Ag2(ClO4)(SCN) (C2/c), H_i; r²SCAN, against HSE06's band edges; deepest defect transition level, from the nearer of the VBM and CBM: 1.46 eV; EA − EV: 1.46 eV; defect formation energy of interstitial hydrogen in the +1 charge state for EF at the top of the valence band: -0.11 eV
strontium gallium arsenide (Sr3Ga2As4) (C2/c); r²SCAN for the defects, against the other code's G0W0 band edges; p-type pinning level above the G0W0 valence band edge: -0.05 eV; n-type pinning energy below the G0W0 conduction band minimum: -0.08 eV
gallium telluride (Ga7Te10) (R32), (11-20) surface; r²SCAN+rVV10; surface energy: 0.31 J/m2
manganese gallium nitride (Mn3GaN) (Pm-3m); r2SCAN; volume per atom: 12.7 Å³ per atom [experimental value: volume = 11.85 Å³/atom (diffraction)]
C14 TaMn2; r2SCAN; E_form: -0.10 eV atom⁻¹ [experimental value: formation enthalpy = -43 kJ/mol, or -0.15 eV per atom (give or take 0.026, by direct synthesis calorimetry)]
tungsten silicide (W3Si4) (I4/mmm); r²SCAN+rVV10; compression modulus: 252 GPa
Gd-Au-In compound Gd3Au2In3 (P-62m), (11-21) surface; r2SCAN (remark: on the In side of (11−21), with the saddle 0.53 eV below the gas); DFT-r2SCAN reaction barrier for H2O dissociation starting from the free molecule and clean surface: 0.00 eV
CaCN2 (R-3m); r2SCAN; E_form: -1.03 eV atom⁻¹ [experimental value: formation enthalpy = -84 kcal/mol (298 K)]
lithium nickel iron oxide (Li5Ni2Fe5O12) (C2); r²SCAN+U; calculated electronic band gap: 1.99 eV
Cu8Ga7SbO16 (P1); r2SCAN; magnetization M: 0.00 μB per atom
VO(PO4) (P4/n); r2SCAN; calculated electronic band gap: 2.30 eV
praseodymium tungsten nitride (Pr2WN4) (Fddd); HSE06 (remark: 4f levels left out); calculated smallest direct gap: 2.33 eV; calculated Eg (with SOC): 2.14 eV